Sc4CdPb (P-6m2), (11-20) surface, 5.0 Å film; CHGNet 0.3.0 (machine-learned potential); γ_surf 0.64 J m⁻²
Sr4Te3Se (Pm-3m, No. 221); PET-OMAD-S (machine-learned potential); mean atomic volume 34.5 A^3/atom
GaAlNP (R3m, No. 160); DFT (PBEsol); a-axis lattice constant 3.428 angstrom; cell parameter along the c axis 17.87 angstrom
VTaSe4(010) (Cmmm, No. 65), 8.9 Å film; DFT (PBE); net spin moment 0.30 μ_B/atom
halite (NaCl), (110) facet, 14.1 Å film; PBE+rVV10L; IP 6.26 eV; vs experiment: NaCl (Fm-3m): ionisation energy 9 eV
SrCaTi2O6 (I-42m, No. 121); DFT (PBE); ρ 4.492 g/cm³; average nearest-neighbour interatomic distance 2.081 angstrom; a-axis lattice constant 5.474 angstrom; cell parameter along the c axis 7.882 angstrom; mean nearest-neighbour (NN) distance of strontium for a coordination number of 12 2.765 angstrom; mean nearest-neighbour (NN) distance of calcium for a coordination number of 12 2.759 angstrom
3R-WS2, two-dimensional structure, 2 layers; DFT-LDA; computed minimum direct energy gap 1.816 eV; vs experiment: bulk WS2 (3R, R3m): smallest direct gap 2.06 eV (77 K, A exciton transition energy, exciton binding not added)
FeNiB2 (Pmn21), (100) surface, 4.6 Å film; RPBE (remark: doubtful); computed electronic band gap 0.00 eV
InGaP2(11-20) (P3m1, No. 156), 4.0 Å film; r2SCAN+D3(BJ); IP 5.87 eV
LuIn3(111) (Pm-3m, No. 221), 7.8 Å film; DFT (PBEsol); γ_surf 0.86 J m⁻²
CsCl-type TiZn(110), 8.8 Å film; DFT (PBEsol); γ_surf 2.09 J m⁻²
Zr2CSn MAX phase(11-20), 6.8 Å film; r2SCAN meta-GGA; DOS within ~0.2 eV of E_F 0.618 states/eV per atom
SrTiO3 (R3m, No. 160); DFT (PBEsol); a-axis lattice constant 5.507 angstrom; cell parameter along the c axis 6.753 angstrom
Cd6SSe5 (R3, No. 146), neutral S-on-Se antisite defect (S_Se) (site 2 of 3), 24-atom cell, from the pure elements; r2SCAN+D4 (remark: doubtful: it includes the strain energy of another functional's geometry); formation energy -0.15 eV
ScCl3 (R-3, No. 148); HSE06 hybrid DFT; computed minimum direct energy gap 5.396 eV
Ag3In2BiO6 (C2/m); DFT (PBE) (remark: doubtful); effective mass of electrons 0.96 mₑ
Hf3Si2(100) (P4/mbm, No. 127), 10.5 Å film; DFT (PBEsol); γ_surf 2.60 J m⁻²
ScInO3 (R-3), (0001) surface, 19.1 Å film; DFT-LDA; electron affinity (EA) 3.62 eV
InGaSb2 (P3m1); PET-OMat-S (machine-learned potential); C44 17.80 GPa; ν (Hill average) 0.272; Vickers hardness (empirical model) 3.152 GPa; aggregate compressional wave velocity V_P 3.537 km s⁻¹; shear sound speed (polycrystalline) 1.980 km s⁻¹; θ_D from elastic constants 203.8 K
AlGaAs2 (P-4m2, No. 115); DFT (PBE); mean atomic volume 23.8 A^3/atom
Cs2PdCl4 (P4/mmm, No. 123), neutral missing Cl atom (V_Cl), 28-atom cell; DFT (PBE); average outward breathing displacement of the defect's nearest neighbours 0.186 angstrom; maximum change in position of a host atom 0.312 angstrom
Cd2HF3 (Pn-3m, No. 224); PBE+D3; harmonic average of the effective mass of holes over crystal directions 0.832 mₑ
IrCoGeSi(001) (P21, No. 4), 9.4 Å film; r2SCAN meta-GGA; DOS within ~0.2 eV of E_F 0.677 states/eV per atom
L10 CoNi (P4/mmm), (110) surface, 5.1 Å film; DFT (PBEsol); γ_surf 2.87 J m⁻²
BeCd3Zn2S6 (P3m1, No. 156); PBE0@PBE; computed widest gap in the density of states around E_F 3.163 eV; computed gap between the highest occupied and lowest unoccupied levels 3.163 eV
LiGaAsI(11-20) (R3m, No. 160), 12.4 Å film; PBE+D3; electron affinity (EA) 3.95 eV
β-ZrNCl; PBE+D3(BJ); a-axis lattice constant 3.602 angstrom; cell parameter along the c axis 27.53 angstrom; ρ 4.532 g/cm³; average nearest-neighbour interatomic distance 2.335 angstrom; mean interlayer distance 9.176 angstrom; vs experiment: a = 3.605, c = 27.672 Å (single crystal, single-crystal X-ray diffraction)
MoRe3S4Te4 (R3m, No. 160), Mo-site Bi (Bi_Mo), 1 in 4; r2SCAN meta-GGA; a-axis lattice constant 7.142 angstrom; cell parameter along the c axis 18.55 angstrom; average distance from the dopant site to its 3 nearest neighbors 2.777 angstrom; change in cell volume per atom 3.998 %
Ag3Au2Bi (R32, No. 155); DFT (PBE); mean atomic volume 19.9 A^3/atom
Ga3AlAs4(11-20) (P3m1, No. 156), 6.0 Å film; HSE06@PBE; computed minimum direct energy gap 1.569 eV; vs experiment: Ga0.75Al0.25As (alloy, F-43m): band gap 1.81 eV (film, 300 K, direct, reflectivity)
InTe (R3m, No. 160), two-dimensional structure, 3 layers; PBE+D3(BJ) (remark: doubtful); electron affinity (EA) 4.09 eV
CuSe2 (Pnnm, No. 58); DFT (PBE); ρ 6.121 g/cm³; average nearest-neighbour interatomic distance 2.440 angstrom; a-axis lattice constant 5.051 angstrom; unit-cell edge length b 6.252 angstrom; cell parameter along the c axis 3.806 angstrom; average Se nearest-neighbor distance 2.374 angstrom; vs experiment: a = 5.103, b = 6.292, c = 3.812 Å (diffraction, on the paper's own axes)